Simulation summary

1. Ta4AuC2As in P-6m2: r²SCAN lattice constant a 3.257 Å, lattice constant c 12.62 Å, density 14.61 g/cm³, mean distance to the nearest neighbour 2.334 Å
2. MgAl2Se4 in P-42m: r²SCAN lattice constant a 5.460 Å, lattice constant c 5.924 Å, density 3.707 g/cm³, mean distance to the nearest neighbour 2.432 Å
3. Ti-Pd compound TiPd₂ in Immm: r²SCAN lattice constant a 3.079 Å, lattice constant b 3.422 Å, lattice constant c 8.642 Å, density 9.509 g/cm³, mean distance to the nearest neighbour 2.675 Å
4. MoSi2-type Ti₂Pd, +0.75% biaxial strain in the (110) plane: r²SCAN lattice constant a 3.104 Å, lattice constant c 9.996 Å, density 6.971 g/cm³, mean distance to the nearest neighbour 2.727 Å, shortest distance from Pd to its first shell of neighbours 2.727 Å, longest distance from Pd to its first shell of neighbours 2.752 Å [lab value: unstrained Ti2Pd (C11b, I4/mmm): a = 3.096, c = 10.104 Å]
5. MgCd2SeTe2 in Cm: r²SCAN lattice constant a 14.93 Å, lattice constant b 4.520 Å, lattice constant c 6.353 Å, density 4.988 g/cm³, mean distance to the nearest neighbour 2.679 Å, β of the conventional cell 115.0 °
6. barium silicide BaSi₂ in P6/mmm, -0.5% uniaxial strain along [11-20]: r²SCAN lattice constant a 4.125 Å, lattice constant c 5.117 Å, density 4.280 g/cm³, mean distance to the nearest neighbour 2.746 Å, shortest distance from Si to its first shell of neighbours 2.376 Å, longest distance from Si to its first shell of neighbours 2.377 Å [lab value: unstrained BaSi2 (P6/mmm): a = 4.39, c = 4.83 Å (diffraction); unstrained BaSi2 (orthorhombic BaSi2 type, Pnma): density = 3.54 g/cm³]
7. ScInN2 in Pmmn: r²SCAN lattice constant a 3.260 Å, lattice constant b 4.596 Å, lattice constant c 6.448 Å, density 6.454 g/cm³, mean distance to the nearest neighbour 2.258 Å, shortest distance from N to its first shell of neighbours 2.226 Å
8. NaBrF₂ in P6₃/mmc, at 16 GPa: r²SCAN lattice constant a 3.329 Å, lattice constant c 11.49 Å, density 4.243 g/cm³, mean distance to the nearest neighbour 1.988 Å, shortest distance from F to its first shell of neighbours 1.939 Å, longest distance from F to its first shell of neighbours 1.939 Å
9. PdAu in Pmma: r²SCAN lattice constant a 4.714 Å, lattice constant b 2.847 Å, lattice constant c 4.852 Å, density 15.47 g/cm³, mean distance to the nearest neighbour 2.799 Å
10. Ge₃SeTe₂ in P3m1: GGA-PBEsol lattice constant a 4.085 Å, lattice constant c 10.23 Å, density 6.200 g/cm³, mean distance to the nearest neighbour 2.781 Å
11. AlB2N3 in Cm, at 7.5 GPa: r2SCAN+rVV10 lattice constant a 5.596 Å, lattice constant b 2.612 Å, lattice constant c 6.890 Å, density 3.037 g/cm³, mean distance to the nearest neighbour 1.525 Å, shortest distance from B to its first shell of neighbours 1.464 Å
12. rubidium tin arsenide RbSnAs in R3m: r²SCAN lattice constant a 4.147 Å, lattice constant c 20.50 Å, density 4.552 g/cm³, mean distance to the nearest neighbour 2.994 Å
13. B1 ZrC, +2% uniaxial strain along [111]: r²SCAN lattice constant a 4.731 Å, density 6.479 g/cm³, mean distance to the nearest neighbour 2.365 Å, shortest distance from C to its first shell of neighbours 2.365 Å, longest distance from C to its first shell of neighbours 2.365 Å, mean transverse strain -0.394 % [lab value: unstrained ZrC (fcc, Fm-3m): a = 4.693 Å; unstrained ZrC (rocksalt, Fm-3m): density = 6.5 g/cm³ (298 K)]
14. ordered In₀.₅Ga₀.₅Bi in I4̄2d: r²SCAN lattice constant a 6.563 Å, lattice constant c 13.06 Å, density 7.116 g/cm³, mean distance to the nearest neighbour 2.798 Å
15. Ti4MoPd in P4/mmm: r²SCAN lattice constant a 3.167 Å, lattice constant c 9.574 Å, density 6.811 g/cm³, mean distance to the nearest neighbour 2.717 Å
16. cubic BaFeO₃ in Pm3̄m, at 1.5 GPa: r²SCAN lattice constant a 3.927 Å, density 6.611 g/cm³, mean distance to the nearest neighbour 2.126 Å, shortest distance from Ba to its first shell of neighbours 2.777 Å, longest distance from Ba to its first shell of neighbours 2.777 Å, change in volume -0.912 % [lab value: BaFeO3 (cubic perovskite, Pm-3m) at ambient pressure: a = 3.97 Å (powder); BaFeO3 (perovskite type) at ambient pressure: density = 6.303 g/cm³ (X-ray cell volume)]